Computed values

## B4 zinc oxide
GGA-PBEsol results
lattice constant a: 3.231 Å
lattice constant c: 5.215 Å
experiment: a = 3.25, c = 5.2 Å

## Sn₃SSe₅ [R3, no. 146]
PET-MAD-S 1.6+D3(BJ) (machine-learned potential) results
formation energy: -0.46 eV per atom

## TbVO4 [I41/amd]
GGA-PBE results
largest spin moment on one atom: 5.835 μB

## GdBi2O4Cl [P4/mmm]
MACE-MPA-0 (machine-learned potential) results
volume: 17.6 Å³ per atom
experiment: volume = 16.75 Å³/atom (diffraction)